formula  space group  case  experimental value  theory  remark  result
orthorhombic NbPd4Ta  Cmmm  (001) biaxial strain, ε = +2%  -  GGA-PBEsol  -  average DOS within approximately ±0.2 eV of the Fermi level 0.645 states/eV per atom; E(ε) − E(0) 16.30 meV atom⁻¹; mean biaxial stress (tension positive) 8.007 GPa
orthorhombic CuGa4PdTi2  Amm2  -  -  WC  -  average DOS within approximately ±0.2 eV of the Fermi level 0.596 states/eV per atom
HfGe2  P6/mmm  -  -  GGA-PBEsol  -  average DOS within approximately ±0.2 eV of the Fermi level 0.537 states/eV per atom; average band velocity magnitude at E_F 6.824 10⁵ m/s; ΔE relative to Cmcm 542.1 meV atom⁻¹
tetragonal BiTiZr  P4/nmm  -  -  r²SCAN  -  average DOS within approximately ±0.2 eV of the Fermi level 1.292 states/eV per atom
LiHf2Cl6  P-31m  at 2 GPa  -  HISS  -  average DOS within approximately ±0.2 eV of the Fermi level 0.524 states/eV per atom
rhombohedral Hf3NiPtZr3  R3  -  -  LDA  -  average DOS within approximately ±0.2 eV of the Fermi level 1.209 states/eV per atom
tetragonal BiLa  P4/mmm  pressurized to 6 GPa  -  GGA-PBEsol  -  average DOS within approximately ±0.2 eV of the Fermi level 0.474 states/eV per atom
hexagonal Co7V  P-6m2  -  -  GGA-PBEsol  doubtful  average DOS within approximately ±0.2 eV of the Fermi level 0.966 states/eV per atom; spin polarization around the Fermi energy -44.08 %; Hill shear modulus 124.1 GPa; E_Hill 318.5 GPa; elastic stiffness constant C11 414.9 GPa; elastic stiffness constant C12 183.4 GPa
tetragonal AlGaIn2N4  I4/mmm  -  -  GGA-PBEsol  -  average DOS within approximately ±0.2 eV of the Fermi level 0.106 states/eV per atom
tetragonal HfLi4Sc5  P4/mmm  keeping the Sc5HfCu4 lattice  -  vdW-DF-cx  -  average DOS within approximately ±0.2 eV of the Fermi level 1.313 states/eV per atom
monoclinic AsInNa  C2/m  -  -  LDA  -  average DOS within approximately ±0.2 eV of the Fermi level 0.113 states/eV per atom
tetragonal Hf3In2Ta3  I4mm  -  -  SOGGA  -  average DOS within approximately ±0.2 eV of the Fermi level 0.720 states/eV per atom
rhombohedral CsF6Ir  R-3m  under uniaxial strain of +1.5% in the [0001] direction, other dimensions fixed  -  MN15-L  doubtful: the average over energy may be far from the value at the Fermi level itself, and can even change the other way  average DOS within approximately ±0.2 eV of the Fermi level 0.651 states/eV per atom
tetragonal Cd3GaSn4Sr2  P-4m2  -  -  r²SCAN  doubtful  average DOS within approximately ±0.2 eV of the Fermi level 0.229 states/eV per atom
hexagonal FeNi3  P6_3/mmc  -  FeNi3 (Pm-3m): ordered moment 2.75 μB (for Fe, neutron diffraction)  PBEsol+SOC  -  average DOS within approximately ±0.2 eV of the Fermi level 0.836 states/eV per atom; maximum local spin moment 2.803 μB; maximum magnitude of the site-projected orbital moment 0.054 μB
NbIrCo  P63/mmc  -  -  HSE06  -  average DOS within approximately ±0.2 eV of the Fermi level 0.516 states/eV per atom; Hill shear modulus 144.5 GPa; E_Hill 373.5 GPa; elastic stiffness constant C11 518.3 GPa; elastic stiffness constant C12 242.3 GPa; elastic stiffness constant C13 159.1 GPa
Al3BN2Sb2  Pm  on the lattice of Ga3BN2Sb2  -  rVV10  -  average DOS within approximately ±0.2 eV of the Fermi level 0.262 states/eV per atom
hexagonal GeMn3  P6_3/mmc  [1-100] axis strained uniaxially by +2.4%  unstrained GeMn3 (hexagonal, P63/mmc): ordered moment 2 μB (for Mn, neutron diffraction)  r²SCAN  -  average DOS within approximately ±0.2 eV of the Fermi level 0.739 states/eV per atom; spin polarization around the Fermi energy -19.53 %; maximum local spin moment 2.261 μB
trigonal CoCu  P3m1  -  -  LDA  -  average DOS within approximately ±0.2 eV of the Fermi level 0.699 states/eV per atom; average band velocity magnitude at E_F 3.791 10⁵ m/s; spin polarization around the Fermi energy -50.32 %; maximum local spin moment 1.542 μB; magneto-crystalline anisotropy energy per atom (positive values indicate an easy axis) 0.084 meV atom⁻¹; MCA energy density (+ easy axis, − easy plane) 1.234 MJ/m³
DyLuNi2Ga4  Amm2  -  -  r²SCAN  not the ground state  average DOS within approximately ±0.2 eV of the Fermi level 0.655 states/eV per atom; spin polarization around the Fermi energy -46.05 %; maximum local spin moment 4.843 μB
La2Pd4Pt2Al  C2/m  -  -  r²SCAN-L  -  average DOS within approximately ±0.2 eV of the Fermi level 0.369 states/eV per atom
monoclinic GaMg  C2/m  [001] axis strained uniaxially by +0.8%  -  BEEF-vdW  -  average DOS within approximately ±0.2 eV of the Fermi level 0.396 states/eV per atom; average band velocity magnitude at E_F 10.49 10⁵ m/s
orthorhombic AlCoPtTi  Pmma  -  -  r²SCAN  -  average DOS within approximately ±0.2 eV of the Fermi level 0.595 states/eV per atom
rhombohedral CGe2Si7  R3m  -  -  GGA-PBEsol  -  average DOS within approximately ±0.2 eV of the Fermi level 0.059 states/eV per atom
ZrW3CrN5  R3m  on the lattice of ZrNb3CrN5  -  GGA-PBEsol  doubtful  average DOS within approximately ±0.2 eV of the Fermi level 0.352 states/eV per atom
orthorhombic Ni3Pd3Pt2  Pmmm  keeping the Fe2Pd3Ni3 lattice  -  r²SCAN  -  average DOS within approximately ±0.2 eV of the Fermi level 0.988 states/eV per atom; spin polarization around the Fermi energy -56.63 %; maximum local spin moment 0.961 μB
orthorhombic AgNi7  Fmm2  -  -  r²SCAN  -  average DOS within approximately ±0.2 eV of the Fermi level 1.338 states/eV per atom; spin polarization around the Fermi energy -77.99 %; maximum local spin moment 0.718 μB
Ta2Se3  P21/m  -  -  OFR2  -  average DOS within approximately ±0.2 eV of the Fermi level 0.429 states/eV per atom
monoclinic AgNi3Pt2  Cm  -  -  GAM  -  average DOS within approximately ±0.2 eV of the Fermi level 1.461 states/eV per atom; spin polarization around the Fermi energy -78.33 %; maximum local spin moment 0.794 μB
monoclinic Nb2NiSi4Ti  Pm  keeping the TiW2NiSi4 lattice  -  HSE06  -  average DOS within approximately ±0.2 eV of the Fermi level 0.252 states/eV per atom
K2TaBr6  Fm-3m  +1.5% biaxial strain in the (001) plane, other dimensions held  -  r²SCAN  -  average DOS within approximately ±0.2 eV of the Fermi level 1.022 states/eV per atom; E(ε) − E(0) 1.336 meV atom⁻¹; mean biaxial stress (tension positive) 0.449 GPa
L12 Al3Ti  Pm-3m  [110] axis strained uniaxially by -1%  -  r²SCAN  -  average DOS within approximately ±0.2 eV of the Fermi level 0.547 states/eV per atom; average band velocity magnitude at E_F 5.416 10⁵ m/s; E(ε) − E(0) 1.011 meV atom⁻¹; σ (uniaxial, tension positive) -2.165 GPa